DFT results

According to r²SCAN, Y2BeO4 [Pnma] has a volume of 13 Å³/atom. Measurements on Y2BeO4 (Pnma) find a volume of 12.98 Å³/atom (diffraction).
According to r2SCANh, NaInSe₂ [I4̄2d] has a volume of 30 Å³/atom. In the lab, NaInSe2 (R-3m) shows a volume of 23.79 Å³/atom (diffraction).
At the DD-RSH-CAM with spin-orbit coupling level, Ra₃As₂S₈ [C2/c] shows a calculated band gap of 3.5 eV.
At the r²SCAN level, Rh6Be2Al5 [R-3m] shows a density of 7.74 g/cm³, a cohesive energy of 5.39 eV/atom and a states at Fermi level of 0.30 per eV per atom.
At the r²SCAN level, Cs2CuVSe4 [Fddd] shows an energy of formation of -1.1 eV/atom.
At the HSE level, Lu2O2(SeO3) [Cc] shows a volume of 13 Å³/atom.
At the GGA-PBE level, Gd₂ZnTiO₆ [P2₁/c] shows an energy of formation of -2.9 eV/atom.
At the DFT-LDA level, LiZn₂AlTe₄ [I4̄2m] shows a volume of 27 Å³/atom.
At the r2SCAN+rVV10 level, Gd2CuO4 [I4/mmm] shows a net moment of 0.0 μB/atom.
According to r2SCAN+U, Ca₂CoO₄ [Cmce] (remark: the magnetic order is undecided) has a largest atomic moment of 0.99 μB, a magnetisation of 0.15 T and a lead of parallel spins over the best other order of 0.0 meV per magnetic atom.
According to r²SCAN, Gd₆IrAg₂ [P6̄2m] has a largest atomic moment of 7.52 μB, a magnetisation of 2.32 T, a size of the spin polarisation at Fermi level of 62 % and a lead of parallel spins over the best other order of 43 meV per magnetic atom.
At the HSE level, CdTiO₃ [Pna2₁] shows a calculated least direct gap of 3.98 eV. Experimentally, CdTiO3 (Pnma) has a band gap of 2.8 eV (powder, diffuse reflectance).
At the GGA-PBE level, LuAuO₂ [R3̄m] shows a calculated least direct gap of 2.62 eV.
At the r2SCAN+rVV10 level, Ta₈HgSe [P4/nmm] (spin-unpolarized) shows a volume of 18 Å³/atom.
At the r2SCAN+rVV10 level, Mn₂F₅ [C2/c] shows an energy of formation of -2.9 eV/atom.
According to r²SCAN, Li₇Sn₂ [Cmmm] has a density of 2.98 g/cm³, an energy above competing phases of 1 meV/atom, a cohesive energy of 2.36 eV/atom and a states at Fermi level of 0.14 per eV per atom. When it is measured, the density is 2.99 g/cm³ (Ge2Li7 type).
At the GGA-PBE level, Ti₃W₃P₂ [Fmm2] shows a density of 10.53 g/cm³, an energy above competing phases of 135 meV/atom, a cohesive energy of 6.61 eV/atom and a states at Fermi level of 0.77 per eV per atom.
According to r2SCAN+rVV10, WO2I2 [Pnma] has a net moment of 0.0 μB/atom.
According to r²SCAN, Na₂CdGeO₄ [Pmn2₁] has a net moment of 0.0 μB/atom.
At the r2SCAN+rVV10 level, NaCuCr₂Se₄ [R3m] shows an energy of formation of -0.8 eV/atom.
At the an optimally tuned hybrid (PBE-based, with a spin-orbit correction) level, RbZnP₃O₉ [R3] shows a calculated excess of the least direct gap over the band gap, by the optimally tuned hybrid of 0.33 eV.
At the r²SCAN level, Ba₄Mg₂Ta₂O₁₁ [I4/mmm] (spin-unpolarized) shows an energy of formation of -3.2 eV/atom.
According to r²SCAN, PbHgO₂ [C2/c] (spin-unpolarized) has an energy of formation of -0.8 eV/atom.
At the r²SCAN level, TiFe₂Zn [I4/mmm] shows a largest atomic moment of 2.57 μB, a magnetisation of 0.84 T, a size of the spin polarisation at Fermi level of 64 % and a lead of parallel spins over the best other order of 90.8 meV per magnetic atom.